SrCaTi2O6 in Fm-3m | PET-OMat-S (machine-learned potential) | compression modulus 170 GPa
RuIrZnSn in P4mm, (110) surface, 6.6 Å film | PBE | calculated energy band gap 0.00 eV
NbWCr2N2(1 0 0) surface in No. 129, 4.5 Å film | r2SCAN (remark: doubtful: it includes the strain energy of another functional's geometry) | surface formation energy 3.12 J/m2
Sn2RhVTe6, nanosheet | HSE06 | magnetic moment per atom 0.20 μB/atom
CoPd(11-20) surface in No. 187, 7.9 Å film | PBEsol | nearest-neighbor distance averaged over all atoms 2.420 Å | film thickness measured between the outermost atomic centers 6.847 Å | shortest nearest-neighbor distance 2.308 Å
orthorhombic InS(0 1 0) surface, 21.4 Å film | PBE (remark: doubtful: it includes the strain energy of another functional's geometry) | surface formation energy 0.62 J/m2
NbWS2Se2 in P-6m2, neutral S vacancy, 24-atom cell, from the pure elements | LDA (remark: doubtful: it includes the strain energy of another functional's geometry) | defect formation enthalpy ΔHf 4.05 eV
InGaZnO4 in R3m | PET-OMat-S (machine-learned potential) | cell volume per atom 12.2 Å3/atom
AgTiGe, film, in (10-10) orientation,, about 12 Å thick (on the ordered crystal's own axes), with Tl for the outermost Ag | WC | work function 3.42 eV
PdAu3 in I4/mmm, (100) surface, 4.1 Å film | EAM (force field) | surface formation energy 1.18 J/m2
ordered AlSb0.5As0.5 in No. 99, nanosheet, 2 layers | LDA | mean density of states in a window of roughly ±0.2 eV centred on EF 0.090 states/eV per atom
CaMg2I6, sheet | HSE06 | conduction band minimum below the vacuum level 2.33 eV
W2Mo(0 0 1) surface in No. 69, 20.2 Å film | PET-OMAD-S (machine-learned potential) | surface formation energy 3.46 J/m2
Sb2Se2Te in No. 166 | r2SCAN+D4 | calculated Eg (direct) 0.314 eV
PbSnTe2, film, in (110) orientation,, about 10 Å thick ({100} on the underlying cubic axes), with Cd for the outermost Sn | PBEsol | calculated energy band gap 0.00 eV
B3 AlP(1 1 0) surface, 7.7 Å film | PBE | ionization potential (IP) 5.78 eV
α-MoSi2, neutral molybdenum vacancy defect, 27-atom cell, Si-rich | PBEsol | defect formation enthalpy ΔHf 2.20 eV
FeCo2Ni2Pd3 in No. 6 | PBEsol | cell volume per atom 12.2 Å3/atom
Zr2N2ClBr, sheet | PW91 | calculated max. energy gap near EF 1.782 eV | calculated gap between the highest occupied and lowest unoccupied levels 1.782 eV
CdZn2SeTe2 in No. 156 | Stillinger-Weber (force field) | compression modulus 55 GPa
NiAs-type TiS | PBEsol | mean density of states in a window of roughly ±0.4 eV centred on EF 0.559 states/eV per atom
wurtzite GaN in No. 186 | MACE-MPA-0 (machine-learned potential) | cell volume per atom 11.7 Å3/atom; vs experiment: volume = 11.52 Å³/atom (diffraction)
IrCo6(1 0 0) surface in No. 12, 8.2 Å film | PBEsol | calculated energy band gap 0.00 eV
Sb2OTe2 in No. 12, nanosheet, 2 layers | PBE+D3 | conduction band minimum below the vacuum level 3.66 eV